Calculated properties

r²SCAN+rVV10 run on NaPb (R-3m, rhombohedral) finished: net magnetic moment μ = 0.00 Bohr magnetons per atom
HSE06 run on AsBiGa4Te4 (P3m1, trigonal) finished: theoretical smallest valence-to-conduction band separation at the same k-point = 0.72 eV
r2SCAN run on MoNa2Se4 (I-42m, tetragonal) finished: volumetric mass density = 3.65 g/cc, energy above the convex hull of competing phases = 105 meV per atom, E_coh = 3.34 eV/atom
PBEsol run on Al2C2Ca (P-3m1, trigonal) finished: volume = 12.8 Å^3/atom
r2SCAN run on La2O6W (P2_12_12_1, orthorhombic) (remark: without LO-TO splitting) finished: maximum zone-center phonon frequency (no LO-TO splitting) = 817 1/cm
harmonic phonons (r²SCAN, with PBEsol+U's Born charges) run on H2NiO2 (P4_12_12, tetragonal) finished: lowest zone-centre optical mode frequency calculated with r2SCAN (negative if imaginary) = 132 1/cm, max. phonon frequency at q = 0 (r2SCAN, without NAC) = 3507 1/cm, lowest cell-doubling phonon frequency (r2SCAN, negative if imaginary) = 77 1/cm, phonon ω_min (r2SCAN, negative if imaginary, else 0) = 0 1/cm, ω_max (r2SCAN) = 3565 1/cm, r2SCAN phonon frequency averaged over all modes = 904 1/cm; vs lab value: H2NiO2 (beta, brucite type, P-3m1): highest zone-centre phonon = 3636 cm⁻¹ (powder, 300 K, FTIR transmission)
r2SCAN run on LiO9ReV2 (P3m1, trigonal) finished: volume = 19.2 Å^3/atom
r²SCAN+rVV10 run on wurtzite FLi finished: wavenumber of the lowest optical phonon at the Γ point = 152 1/cm, frequency of the highest optical mode at the Γ point (LO–TO splitting included) = 699 1/cm
r2SCAN run on ordered Ba0.5Sr0.5NbO3 (Fm-3m, cubic) finished: minimum plasma frequency over polarization directions = 4.74 eV, α_sol (flat surface) = 36 %
r²SCAN, of the electrons alone, at long wavelengths run on Cl10Hf3 (C2/m, monoclinic) finished: birefringence = 0.884, index of refraction = 2.050
r²SCAN+rVV10, from the Fermi surface run on HLa (R-3m, rhombohedral) finished: mean plasma frequency = 3.13 eV
HSE06 run on CdClF (R-3m, rhombohedral) finished: theoretical bandgap = 4.50 eV
r²SCAN+rVV10 run on GeS2 (Ibam) finished: enthalpy of formation = -0.36 eV/atom; vs lab value: GeS2 (P21/c): formation enthalpy = -125 kJ/mol (at 298 K, by fluorine bomb calorimetry)
r²SCAN with spin-orbit coupling run on F7Lu2Rb (Cmmm, orthorhombic) finished: r2SCAN spin splitting at the valence band maximum = 0.000 meV, valence-band-edge Rashba constant calculated with r²SCAN = 0.00 eV Å, r²SCAN spin-splitting energy ΔE at the CBM = 0.000 meV, r²SCAN conduction-band-edge Rashba constant = 0.00 eV Å, valence-band-edge valley splitting calculated with r²SCAN = 0.000 meV
r2SCAN run on AcAlO4Sr (I4mm, tetragonal) finished: volumetric mass density = 7.24 g/cc, energy above the convex hull of competing phases = 8 meV per atom, E_coh = 6.31 eV/atom
r²SCAN+rVV10, for the best-conducting or the mean polarisation run on Mg2NSb (P6_3/mmc, hexagonal) finished: interband onset energy (interband ε₂ = 1, best-conducting or average polarisation) = 0.86 eV